1. Ba5 In8 La2 Sr1 in I4/mmm: r2SCAN atomic volume 36.0 Å³ per atom
2. neptunium(III) chloride (NpCl₃) in P6₃/m, +0.5% [0001] uniaxial strain: AM05+U atomic volume 25.5 Å³ per atom; vs measured: unstrained NpCl3 (P63/m): volume = 25.36 Å³/atom (diffraction)
3. Al1 B2 Ga5 N8 in P3m1: PBEsol atomic volume 9.9 Å³ per atom
4. rutile-type zirconium oxide in P4₂/mnm: MS2 atomic volume 12.9 Å³ per atom; vs measured: ZrO2 (P21/c): volume = 11.88 Å³/atom (diffraction)
5. Ga5 Ir2 in C2/c: r2SCAN atomic volume 16.2 Å³ per atom
6. Cs1 O2 Rb1 in C2, C2 configuration, 62% heteroatomic pairs: HSE06 atomic volume 24.6 Å³ per atom
7. Fe1 Mn3 in P6₃/mmc: PBEsol atomic volume 10.2 Å³ per atom
8. Al4 Ga2 N3 P3 in Cm, (100) biaxial strain, ε = -2%: PET-OMAD-S (machine-learned potential) atomic volume 14.6 Å³ per atom
9. AlGaSe2 in Cm: r²SCAN+D3(BJ) atomic volume 24.8 Å³ per atom
10. molybdenum monophosphide (MoP) in P6̄m2, (112̄0) biaxial strain, ε = +2%: PET-MAD-S 1.6 (machine-learned potential) atomic volume 14.8 Å³ per atom; vs measured: unstrained MoP (P-6m2): volume = 14.35 Å³/atom (diffraction)
11. La3Cu3Sb4 in I-43d, at 6 GPa: PBEsol atomic volume 21.7 Å³ per atom
12. LaErNi4Ga2 in P-6m2: PBEsol atomic volume 16.8 Å³ per atom
13. Gd2 O6 W1 in I4̄2m: CHGNet 0.3.0 (machine-learned potential) atomic volume 15.2 Å³ per atom
14. Fe1 O1 Se1 in P2₁/c, (100) biaxial strain, ε = -1.2%: r2SCAN atomic volume 11.7 Å³ per atom
15. stannite AZTS, P = 4.5 GPa: vdW-DF2 atomic volume 23.6 Å³ per atom
16. Fe3 Ga2 Ti1 in P4/mmm: PBEsol atomic volume 12.1 Å³ per atom
17. infinite-layer SrCuO2 in P4/mmm: PBEsol atomic volume 13.0 Å³ per atom
18. Ag4 Li1 Zn4 in I4/mmm: MACE-MPA-0 (machine-learned potential) atomic volume 15.9 Å³ per atom
19. BaCaSn2O6 in Amm2: PBEsol atomic volume 13.6 Å³ per atom
20. K4 O5 W1 in I4, (110) biaxial strain, ε = -1%: Hartree-Fock atomic volume 19.0 Å³ per atom
21. LaCu2Ga in P63/mmc: mBEEF atomic volume 19.3 Å³ per atom
22. Al2 B2 Ga1 N5 in I4̄m2: PBEsol atomic volume 8.6 Å³ per atom
23. lead sulphide (PbS) in Cmcm: rev-vdW-DF2 atomic volume 26.0 Å³ per atom; vs measured: PbS (Fm-3m): volume = 25.86 Å³/atom (120 K, diffraction)
24. C₃H₆Cl₆Si₃ in P1̄, P = 2 GPa: HSE06+D3(BJ) atomic volume 14.5 Å³ per atom; vs measured: C3H6Cl6Si3 (P-1) at ambient pressure: volume = 17.37 Å³/atom (293 K, diffraction)
25. Bi2S2ICl in P3m1: HSE06+D3 atomic volume 31.1 Å³ per atom
26. Nb1 Se6 W2 in Cm: GFN1-xTB (tight binding) atomic volume 18.1 Å³ per atom
27. Cu2 Rh1 Ti1 in I4/mmm, -3% [100] uniaxial strain: MACE-MPA-0 (machine-learned potential) atomic volume 13.4 Å³ per atom
28. Ag1 Al3 Ba2 Cd4 in P4̄m2: r2SCAN atomic volume 26.1 Å³ per atom
29. Ge1 In1 P1 in P3m1: r²SCAN+D3(BJ) atomic volume 24.5 Å³ per atom
30. LaFeSnN in P4/nmm, spins alternating (001) planes: PBEsol atomic volume 17.8 Å³ per atom
31. Al1 Au1 Pt2 in P4/mmm: EAM (force field) (remark: doubtful: it relaxed to a cell whose proportions differ from the given one's by over 8%) atomic volume 15.6 Å³ per atom
32. Au1 Li1 P2 Sr2 in Pmm2: HSE06 atomic volume 22.8 Å³ per atom